Computed values

The (11-20) surface of Co2Pd in P-3m1 (5.3 Å film) was studied in PBE, where its workfunction equals 4.45 eV.

Within LDA, the (001) surface of HfTa2Si6 in C222 (6.6 Å film) is found to have a workfunction of 4.35 eV.

The (0001) surface of TiW2 in P-3m1 (11.0 Å film) was studied in PBEsol, where its workfunction equals 4.13 eV.

A (110)-oriented film of PtAu (film thickness ~12 Å, {100}-oriented with respect to the parent cubic axes, Pd in place of the outermost Au) was studied in PW91, where its workfunction equals 5.43 eV.

Within PBEsol, the (0001) surface of TaGeSi in P3212 (11.1 Å film) is found to have a workfunction of 4.32 eV.

Within PBE, a Ti$_{2}$CN(10-10) slab in R-3m (3.5 Å slab) is found to have a workfunction of 3.26 eV.

Within PBE, a trigonal Te(0001) slab in P3$_{1}$21 (15.9 Å slab) is found to have a workfunction of 4.74 eV. Experimentally, Te (A8, P3121) has a work function of 4.76 eV (photoelectric).

a Si$_{3}$C(110) slab in Imm2 (6.5 Å slab) was studied in r2SCAN, where its workfunction equals 4.71 eV.

Within PBEsol, a Bi-I(10-11) slab (7.6 Å slab) (remark: doubtful) is found to have a workfunction of 4.10 eV. When Bi (R-3m) is measured, the work function is 4.22 eV (photoelectric).

a hexagonal WSi$_{2}$(0001) slab (6.6 Å slab) was studied in PBE, where its workfunction equals 4.32 eV. As measured, WSi2 (I4/mmm) has a work function of 4.7 eV (approximate mid-value of reported values).

Within PBEsol, a beta-NiAl(110) slab (8.1 Å slab) is found to have a workfunction of 4.81 eV. In the lab, it shows a work function of 4.8 eV (single crystal, (110) face).

Within PBE, the (11-20) surface of NaSn2As2 in R-3m (6.1 Å film) is found to have a workfunction of 4.37 eV.

Within rVV10, a sheet of ZrSnS2Se2 in Pm (3 layers) (remark: doubtful) is found to have a workfunction of 6.11 eV.

a HfTaN$_{2}$(11-20) slab in P-6m2 (7.6 Å slab) was studied in PBE, where its workfunction equals 4.10 eV.

A two-dimensional crystal of NbSe$_{2}$ in P6$_{3}$/mmc (layer count 1) was studied in r2SCAN, where its workfunction equals 5.65 eV. In experiments on NbSe2 (P63/mmc), the work function is 5.9 eV.

Within AM05, an epsilon-TaN(10-10) slab in P-62m (12.0 Å slab) is found to have a workfunction of 3.96 eV. As measured, TaN (phase not stated) has a work function of 4.3 eV (film, approximate, gate metal).